Computed values

crystal  space group  case  observed  theory  remark  result
2H-MoTe$_2$  -  -  volume = 24.96 Å³/atom (diffraction)  rev-vdW-DF2  -  atomic volume 25.4 Å³ per atom
tetragonal FeCoPt$_2$  I$\bar{4}$m2, No. 119  -  -  PBEsol  -  DOS within ~0.2 eV of E$_F$ 0.920 states/eV per atom; mean Fermi velocity ⟨v$_F$⟩ 2.813 10⁵ m/s; electron spin polarization in an energy window around E$_F$ -54.57 %; highest spin magnetic moment among all atomic sites 2.918 μ_B
monoclinic AgLi$_7$O$_4$  Cm, No. 8  -  -  SevenNet-0 (machine-learned potential)  -  formation enthalpy -1.54 eV/atom
rhombohedral LaFeO$_3$  R$\bar{3}$c, No. 167  -4.5% biaxial strain in the (0001) plane  unstrained LaFeO3 (perovskite, Pnma): density = 6.631 g/cm³ (from unit-cell volume)  PBE  -  a-axis lattice constant 5.369 Å; c lattice constant 13.65 Å; crystal density 7.096 g cm⁻³; mean nearest-neighbor separation 2.032 Å; minimum distance from La to its nearest neighbors 2.362 Å; longest La bond length in the first coordination shell 2.362 Å
orthorhombic TiZr$_4$N$_5$  Immm, No. 71  -  -  PBEsol  -  formation enthalpy -1.93 eV/atom
trigonal Hf$_2$TiO$_6$  P$\bar{3}$m1, No. 164  on the lattice of Hf2ZrO6  -  GW (G₀W₀@PBE)  -  calculated VBM–CBM gap 3.20 eV
Y3Sc2InN6  P3m1  +1% biaxial strain in the (0001) plane  -  PBE  -  directional harmonic mean hole mass ⟨1/m$_h$*⟩⁻¹ 0.605 m_0; strain energy 3.023 meV atom⁻¹; ⟨σ$_∥$⟩ (tension positive) 3.712 GPa
PbSn4Se5  I4/mmm  -1.6% biaxial strain in the (001) plane  -  PET-MAD-S 1.6 (machine-learned potential)  -  atomic volume 27.1 Å³ per atom
cubic TaRu$_3$  Pm$\bar{3}$m, No. 221  +1.5% uniaxial strain along [110]  -  r2SCAN  -  calculated VBM–CBM gap 0.00 eV
tetragonal BaCaTi$_2$O$_6$  P4/mmm, No. 123  -  -  PBEsol  doubtful  directional harmonic mean hole mass ⟨1/m$_h$*⟩⁻¹ 1.129 m_0
monoclinic Ge$_3$Si$_2$C  Cm, No. 8  +4.5% shear strain between [001] and [010]  -  PBEsol  -  mean nearest-neighbor separation 2.116 Å; minimum distance from C to its nearest neighbors 1.886 Å; longest C bond length in the first coordination shell 2.127 Å
trigonal SrCd$_2$As$_2$  P$\bar{3}$m1, No. 164  +2.4% biaxial strain in the (0001) plane, other dimensions held  -  PET-MAD-S 1.6 (machine-learned potential)  without LO-TO splitting  highest-frequency Γ mode without LO–TO splitting 152 cm-1